DFT results

Hg3 K1 Na2 P1 Sb1 (R3m, No. 160) (same cell size and shape as KNa<sub>2</sub>Au<sub>3</sub>SbP) was studied in PBEsol, where its computed band gap equals 0.00 eV.
C1 Fe2 Ga2 Y1 (P4/mmm, No. 123) was studied in WC, where its mean density of states in a window of roughly ±0.2 eV centred on E<sub>F</sub> equals 0.606 states/eV per atom.
Within r²SCAN, Al4 In2 P3 Sb3 (P3m1, No. 156) is found to have an average electron effective mass of 0.12 m₀.
O2 Si1 (P6<sub>3</sub>22, No. 182) was studied in r²SCAN, where its E<sub>form</sub> equals -3.01 eV per atom. Experimentally, O2 Si1 (P3221) has a formation enthalpy of -910.6 kJ/mol, or -3.146 eV/atom (298.15 K, CODATA key value).
Within r²SCAN, GeSi3 (R-3) (+1% uniaxial strain along [0001]) is found to have a mean ε<sub>trans</sub> of -0.179 %.
Al1 Cu1 Hg2 Te4 (I-4, No. 82) was studied in r2SCAN+D3(BJ)-ATM, where its E<sub>form</sub> equals -0.29 eV per atom.
Ca1 Fe2 I6 (C2/m, No. 12) was studied in rVV10 (remark: doubtful: the run may have ended in a false, metastable or unconverged electronic or spin state; without LO-TO splitting), where its highest Γ-point phonon frequency equals 206 cm^-1.
Within PBEsol, ordered Mg<sub>0.25</sub>Zn<sub>0.75</sub>Te (P-42m, No. 111) (same cell size and shape as MnZn<sub>3</sub>Te<sub>4</sub>) is found to have an average distance from each atom to its closest neighbor of 2.626 Å and a mean distance d<sub>avg</sub> of the 4 nearest atoms from the Mg site of 2.721 Å.
Al4 As1 P2 Sb1 (R3m, No. 160) (P = 2 GPa) was studied in r²SCAN, where its V/N equals 22.6 A^3/atom.
Within PET-MAD-S 1.6 (machine-learned potential), WTiZr2S8 (C2/m) is found to have a K<sub>0</sub> of 48 GPa.
Co3 Rh1 (Pm-3m, No. 221) (same cell size and shape as Ir<sub>3</sub>Rh) was studied in LDA, where its net magnetization equals 1.61 μB/atom.
ScTaN2 (P63/mmc) was studied in r²SCAN, where its lattice parameter a equals 3.058 Å, its length of lattice vector c equals 10.59 Å, its D<sub>calc</sub> equals 9.833 g cm⁻³ and its average distance from each atom to its closest neighbor equals 2.204 Å. Experiment gives ScTaN2 (P63/mmc) a = 3.053, c = 10.569 Å (ScMN2-type (inverse MAX phase), powder X-ray diffraction).
CaLa2Au (R-3m) was studied in PBEsol, where its C<sub>13</sub> equals 16.70 GPa, its C<sub>33</sub> equals 48.80 GPa, its C<sub>44</sub> equals 15.45 GPa, its ν (Hill average) equals 0.334, its aggregate compressional wave velocity V<sub>P</sub> equals 2.302 km s⁻¹ and its polycrystalline transverse sound velocity equals 1.149 km s⁻¹.
Within r²SCAN, CdPb3S2Se2 (Pmm2) is found to have a V/N of 26.4 A^3/atom.
Ag1 Al2 Cu1 (I4/mmm, No. 139) (same cell size and shape as AgCuZn<sub>2</sub>) was studied in PBEsol, where its mean density of states in a window of roughly ±0.2 eV centred on E<sub>F</sub> equals 0.368 states/eV per atom, its average v<sub>F</sub> equals 8.437 10⁵ m/s, its polarization-averaged intraband plasma energy equals 7.952 eV, its in-plane Drude plasma frequency equals 7.794 eV, its unscreened plasma frequency along c equals 8.258 eV and its (ρλ)_avg over directions equals 8.057 10⁻¹⁶ Ω m².
Ge4 Hf1 Ta1 (C2/m, No. 12) was studied in WC, where its mean density of states in a window of roughly ±0.2 eV centred on E<sub>F</sub> equals 0.450 states/eV per atom.
Ag4 Al1 Ge2 Pb1 Sr2 (C2, No. 5) was studied in PBEsol, where its aggregate compressional wave velocity V<sub>P</sub> equals 3.702 km s⁻¹, its polycrystalline transverse sound velocity equals 1.927 km s⁻¹ and its Debye temperature from elastic wave velocities equals 228.3 K.
Cu1 Ni2 Sn1 (I4/mmm, No. 139) was studied in vdW-DF-cx (remark: doubtful: it includes the strain energy of another functional's geometry), where its E<sub>form</sub> equals -0.10 eV per atom.
Within PBEsol, Be5 Cd1 S5 Se1 (P3m1, No. 156) (remark: doubtful) is found to have an average electron effective mass of 0.66 m₀.
F6 Hg1 Mg1 Na2 (R3, No. 146) (uniaxial ε_[1-100] = +1%, ε<sub>⊥</sub> = 0) was studied in evGW0@r2SCAN, where its computed band gap equals 7.07 eV.
Ag1 In1 S1 Se1 (I2<sub>1</sub>2<sub>1</sub>2<sub>1</sub>, No. 24) was studied in PBEsol, where its E<sub>form</sub> equals -0.40 eV per atom.
Mg3 S4 Sr1 (Cmmm, No. 65) was studied in HSE06, where its computed smallest direct gap equals 3.441 eV.
Ag1 K1 O2 (C2/c, No. 15) (+1.5% biaxial strain parallel to (001)) was studied in r2SCAN+D4, where its lowest zone-center optical phonon frequency (negative if imaginary) equals 97.28 cm^-1, its ε<sub>∞</sub> (isotropic average) equals 3.737 and its long-wavelength refractive index n<sub>∞</sub> averaged over polarisation directions equals 1.933.
Within PBEsol, Ba1 Hf1 S3 (R-3c, No. 167) is found to have a lowest zone-center optical phonon frequency (negative if imaginary) of -27.66 cm^-1.